Y₃In₂N₅ (space group R-3m)
functional: PET-OMat-S (machine-learned potential)
min. optical phonon freq. at Γ (imag. as negative): 69.43 cm^-1

cadmium telluride, -1.6% uniaxial strain along [001]
functional: MACE-MPA-0 (machine-learned potential)
remark: without LO-TO splitting
ω_max(Γ): 125 cm^-1
observed: unstrained CdTe (F-43m): highest zone-centre phonon 141 cm⁻¹ (Raman scattering)